Computed values

SG4 gives cubic PdSe2 (at 6 GPa) a volume of 18 Å³ per atom. In the lab, PdSe2 (Pbca) at ambient pressure shows a volume of 21.20 Å³/atom (diffraction).

DFT (PBEsol) predicts that rhombohedral PbMg2As2O8 (space group R-3, no. 148) has a volume of 12 Å³ per atom.

HISS gives Cr3C2 (space group Cmcm) a theoretical band gap of 0.0 eV. As measured, Cr3C2 (Pnma) has a band gap of 0 eV (metallic, no gap).

HSE06+D3(BJ) gives monoclinic AsS (space group C2/c, no. 15) (at 4.5 GPa) a theoretical smallest direct gap of 1.999 eV.

HSE06 hybrid DFT predicts that tetragonal Ca2AgCuS2F2 (space group P-4m2, no. 115) has a density of 4.483 g/cm³, a mean distance to the nearest neighbour of 2.455 Å, a lattice constant a of 3.874 Å, a lattice constant c of 8.727 Å and a mean distance from the Ca site to its 4 nearest neighbours of 2.347 Å.

optPBE-vdW predicts that hexagonal HgTe (space group P6_3/mmc, no. 194) (at 0.5 GPa) (remark: doubtful) has a mean Fermi velocity of 2.580 10⁵ m/s.

vdW-DF-cx predicts that tetragonal NaAlSiS4 (space group I-4, no. 82) (fixed AgAlSiS4 cell) has a theoretical band gap of 3.8 eV.

r2SCAN meta-GGA gives rhombohedral Cs3Ag3As2 (space group R-3m, no. 166) a density of 5.413 g/cm³, a mean distance to the nearest neighbour of 3.012 Å, a lattice constant a of 6.472 Å, a lattice constant c of 22.13 Å and a mean distance from the Ag site to its 2 nearest neighbours of 2.542 Å.

r2SCAN+SOC predicts that tetragonal CoPt2Ni5 (space group I4/mmm, no. 139) has a density of states within about 0.2 eV of the Fermi level of 1.005 states/eV per atom, a largest spin moment on one atom of 2.089 μB and a largest orbital moment on one atom, in size of 0.066 μB.

HSE06 hybrid DFT predicts that tetragonal Pb3Sn2Se5 (space group I4/mmm, no. 139) (remark: doubtful: the gap is so narrow that the bands may be crossed or inverted) has a theoretical smallest direct gap of 0.137 eV.

r2SCAN meta-GGA gives Cu2ZnSnS4 (space group P-42m) a lattice constant a of 5.404 Å, a lattice constant c of 5.423 Å, a density of 4.608 g/cm³ and a mean distance to the nearest neighbour of 2.320 Å. Measurements on Cu2ZnSnS4 (kesterite, I-4) find a density of 4.56 g/cm³.

DD-PBE0 gives KCdCrBr6 (space group P312) (-0.5% biaxial strain in the (0001) plane) a largest spin moment on one atom of 3.049 μB.

r2SCAN meta-GGA gives tetragonal Sr2RhCoN (space group P4/mmm, no. 123) an elastic constant C13 of 32.62 GPa, an elastic constant C33 of 279.7 GPa, an elastic constant C44 of 24.56 GPa, a largest spin moment on one atom of 1.921 μB, a Poisson's ratio (Hill average) of 0.277 and a longitudinal speed of sound in a polycrystal of 4.649 km/s.

MS2 predicts that cubic Sr2RuAlSe6 (space group Fm-3m, no. 225) has a net moment of 0.2 μB per atom.

rev-vdW-DF2 predicts that trigonal AlPSnS (space group P3m1, no. 156) has a bulk modulus of 33 GPa.

r2SCAN meta-GGA gives ScHf3C2Te2 (space group P-6m2) a density of states within about 0.4 eV of the Fermi level of 0.304 states/eV per atom and an energy relative to the P3m1 order of -0.767 meV/atom.

PET-OMAD-S (machine-learned potential) predicts that trigonal Ti2PdNi3Al2 (space group P3m1, no. 156) (uniaxially strained by -2% along [1-100]) has an energy relative to the unstrained cell of 3.164 meV/atom and a uniaxial stress, positive in tension of -3.772 GPa.

rev-vdW-DF2 gives monoclinic ordered As2S1.5Te1.5 (space group Cm, no. 8) (fixed Sb4S3Te3 cell) (remark: doubtful: the gap is so narrow that the bands may be inverted) a mean electron mass of 0.23 electron masses.

DFT-LDA gives orthorhombic NbCu3Al (space group Cmcm, no. 63) a density of states within about 0.2 eV of the Fermi level of 0.469 states/eV per atom.

PET-OMat-S (machine-learned potential) predicts that rhombohedral Zr2IrRu3 (space group R-3m, no. 166) has an elastic constant C44 of 75.66 GPa, a Poisson's ratio (Hill average) of 0.348, a longitudinal speed of sound in a polycrystal of 5.360 km/s, a transverse speed of sound in a polycrystal of 2.586 km/s and an elastic Debye temperature of 338.7 K.

LAK gives hexagonal YNi2Pb (space group P6_3/mmc, no. 194) a density of states within about 0.2 eV of the Fermi level of 0.598 states/eV per atom.

DFT-LDA predicts that orthorhombic HfVCr2N2 (space group Amm2, no. 38) (fixed HfVMo2N2 cell) has a density of states within about 0.2 eV of the Fermi level of 0.886 states/eV per atom, a spin polarisation near the Fermi level of 1.72 % and a largest spin moment on one atom of 1.548 μB.

DFT (PBEsol) gives hexagonal MnFe3 (space group P-6m2, no. 187) an energy of formation of 0.0 eV per atom.

DFT (PBEsol) gives tetragonal GdAu2Si2 (space group P4/nmm, no. 129) a net moment of 1.4 μB per atom.

r2SCAN meta-GGA gives orthorhombic Co2NiRuAl4 (space group Pmm2, no. 25) a volume of 12 Å³ per atom.

DFT-LDA predicts that In5Ga3Bi8 (space group C2/m) has a density of states within about 0.4 eV of the Fermi level of 0.566 states/eV per atom.

r2SCAN meta-GGA gives monoclinic Ba2Bi2O7 (space group C2/m, no. 12) a mean electron mass of 0.62 electron masses.

EAM (force field) gives orthorhombic Co7Ni5 (space group Pmm2, no. 25) (+3% uniaxial deformation along [001], cell otherwise fixed) an energy relative to the unstrained cell of 6.796 meV/atom and a uniaxial stress, positive in tension of 6.300 GPa.

BLYP gives SrGeF6 (space group R-3) (remark: doubtful: it includes the strain energy of another functional's geometry) an energy of formation of -3.1 eV per atom.

DSH gives monoclinic NaP3O8 (space group C2/m, no. 12) (uniaxially strained by -1% along [001]) a theoretical band gap of 9.4 eV.

MACE-MPA-0 (machine-learned potential) gives CaEuFe4Si4 (space group Cmmm) (-1% biaxial strain in the (010) plane) an energy relative to the unstrained cell of 1.682 meV/atom and a mean in-plane stress, positive in tension of -1.710 GPa.

r2SCAN meta-GGA gives monoclinic Sc2YAlN4 (space group Cm, no. 8) a hole mass (harmonic mean over directions) of 0.497 m_e and an energy relative to the P4mm order of -42.99 meV/atom.